Simulation summary

| compound | symmetry | case | experiment | functional | result |
|---|---|---|---|---|---|
| ZrSiC₂ | R3m | +2.25% [0001] uniaxial strain, lateral dimensions fixed | - | GGA-PBEsol | wavenumber of the lowest-lying optical phonon at the Brillouin zone centre (negative if imaginary) 131.1 cm⁻¹ |
| ordered Ge₀.₅Sn₀.₅O₂ | P6̄m2 | - | - | GGA-PBEsol | enthalpy of formation -1.36 eV atom⁻¹ |
| Pb₂GaTaN₄ | P4mm | P = 6 GPa | - | GGA-PBEsol | a-axis length 3.847 Å; c 7.582 Å; D_calc 10.67 g/cm^3; mean nearest-neighbour distance 2.033 Å; shortest Pb–neighbor distance in the first coordination shell 2.219 Å; distance from lead to the furthest atom in its first coordination sphere 2.360 Å |
| NiBr₂ (nickelous bromide) | R3̄m | +0.8% biaxial strain parallel to (0001) | unstrained NiBr2 (R-3m): volume 24.21 Å³/atom (diffraction) | vdW-DF-C09 | V/N 22.6 A^3/atom |